{"formula": "cubic ordered Na₀.₂₅Li₀.₇₅F", "sg": "Pm3̄m", "xc": "PET-OMAD-S (machine-learned potential)", "volume [Å³/atom]": 9.5}
{"formula": "fcc Ir", "sg": "Fm-3m", "case": "at 5 GPa", "xc": "PBE", "volume [Å³/atom]": 14.3, "expt.": "Ir (Fm-3m) at ambient pressure: volume 14.15 Å³/atom (diffraction)"}
{"formula": "cubic lithium iodide", "sg": "Fm3̄m", "xc": "PBE", "volume [Å³/atom]": 27.3, "expt.": "volume 27.00 Å³/atom (diffraction)"}
{"formula": "orthorhombic Al1 Cu1", "sg": "Pmmn", "xc": "PET-OMAD-S (machine-learned potential)", "volume [Å³/atom]": 13.2, "expt.": "Al1 Cu1 (C2/m): volume 14.03 Å³/atom (diffraction)"}
{"formula": "trigonal Ag2 H1", "sg": "P3̄m1", "xc": "PBE", "volume [Å³/atom]": 13.0}
{"formula": "rhombohedral Li1 S2 Sc1", "sg": "R3̄m", "case": "at 4 gigapascals", "xc": "PBEsol", "volume [Å³/atom]": 16.3}
{"formula": "cubic Ge1 Pt1 Zr1", "sg": "F4̄3m", "case": "at 12 gigapascals", "xc": "SCAN", "volume [Å³/atom]": 17.9, "expt.": "Ge1 Pt1 Zr1 (Pnma) at ambient pressure: volume 16.91 Å³/atom (295 K, diffraction)"}
{"formula": "cubic ordered MgSe₀.₇₅S₀.₂₅", "sg": "Pm3̄m", "xc": "PBE", "volume [Å³/atom]": 20.2}
{"formula": "rock salt scandium mononitride", "sg": "Fm3̄m", "xc": "PBE", "volume [Å³/atom]": 11.5, "expt.": "volume 11.46 Å³/atom (diffraction)"}
{"formula": "CuAu-ordered Ga₀.₅Al₀.₅As", "sg": "P4̄m2", "case": "ε_[001] = -0.8%, uniaxial", "xc": "GFN1-xTB (tight binding)", "volume [Å³/atom]": 22.7}
{"formula": "hexagonal C1 In1 Ti2", "sg": "P6₃/mmc", "xc": "PBEsol", "volume [Å³/atom]": 14.7}
{"formula": "LaN2", "sg": "Fm-3m", "xc": "PBEsol", "volume [Å³/atom]": 15.9}
{"formula": "trigonal Ba1 Ga1 Ge1 H1", "sg": "P3m1", "xc": "LDA", "volume [Å³/atom]": 20.0}
{"formula": "L12 HfRh₃", "xc": "PET-OMat-S (machine-learned potential)", "volume [Å³/atom]": 15.3, "expt.": "volume 14.96 Å³/atom (diffraction)"}
{"formula": "antiperovskite Ni₃ZnN", "xc": "PBEsol", "volume [Å³/atom]": 10.2}
{"formula": "YAlN2", "sg": "P3m1", "case": "-1% biaxial strain in the (0001) plane", "xc": "PBEsol", "volume [Å³/atom]": 14.0}